Simulation summary

1. tetragonal strontium lead titanium oxide (SrPbTi2O6) (I-42m): GGA-PBE lattice parameter a 5.581 Å, c 7.920 Å, volumetric mass density 6.550 g/cm^3, mean nearest-neighbour (NN) spacing 2.122 Å, shortest Sr–neighbor distance in the first coordination shell 2.692 Å, distance from Sr to its farthest first-shell neighbor 2.903 Å
2. rutile MgF2 (P42/mnm), +0.5% biaxial strain in the (001) plane: GGA-PBEsol lattice parameter a 4.648 Å, c 3.046 Å, volumetric mass density 3.144 g/cm^3, mean nearest-neighbour (NN) spacing 1.993 Å, shortest F–neighbor distance in the first coordination shell 1.993 Å, distance from F to its farthest first-shell neighbor 1.998 Å [measured: unstrained MgF2 (rutile, P42/mnm): a = 4.62, c = 3.05 Å; unstrained MgF2 (sellaite, P42/mnm): density = 3.17 g/cm³]
3. rhombohedral BaBrNSr (R3m): GGA-PBEsol lattice parameter a 3.988 Å, c 22.81 Å, volumetric mass density 5.055 g/cm^3, mean nearest-neighbour (NN) spacing 2.813 Å, shortest Br–neighbor distance in the first coordination shell 3.191 Å, distance from Br to its farthest first-shell neighbor 3.461 Å
4. orthorhombic calcium lead hafnium oxide (CaPbHf2O6) (Amm2), at 5 GPa: r²SCAN lattice parameter a 4.080 Å, b-axis lattice constant 7.984 Å, c 8.031 Å, volumetric mass density 8.889 g/cm^3, mean nearest-neighbour (NN) spacing 2.123 Å, shortest Hf–neighbor distance in the first coordination shell 2.010 Å
5. TiNb3Ru4 (Cmmm): GGA-PBE lattice parameter a 6.679 Å, b-axis lattice constant 12.14 Å, c 3.070 Å, volumetric mass density 9.747 g/cm^3, mean nearest-neighbour (NN) spacing 2.682 Å, shortest Nb–neighbor distance in the first coordination shell 2.745 Å
6. anti-Ruddlesden-Popper OP2Sr4 (I4/mmm), +1.5% biaxial strain in the (001) plane: GGA-PBE lattice parameter a 4.897 Å, c 15.91 Å, volumetric mass density 3.729 g/cm^3, mean nearest-neighbour (NN) spacing 2.710 Å, shortest P–neighbor distance in the first coordination shell 3.018 Å, distance from P to its farthest first-shell neighbor 3.524 Å [measured: unstrained OP2Sr4 (I4/mmm): a = 4.794 Å]
7. orthorhombic Ge2O6SiZr (Pmm2), at 3 GPa: GGA-PBEsol lattice parameter a 3.775 Å, b-axis lattice constant 7.140 Å, c 4.375 Å, volumetric mass density 5.077 g/cm^3, mean nearest-neighbour (NN) spacing 1.859 Å, average of the 5 shortest interatomic distances from the Si site 1.775 Å
8. monoclinic aluminum scandium tantalum oxide (AlScTa2O8) (P2), at 4 GPa: GGA-PBEsol lattice parameter a 4.631 Å, b-axis lattice constant 5.544 Å, c 4.966 Å, volumetric mass density 7.317 g/cm^3, mean nearest-neighbour (NN) spacing 1.919 Å, shortest Al–neighbor distance in the first coordination shell 1.898 Å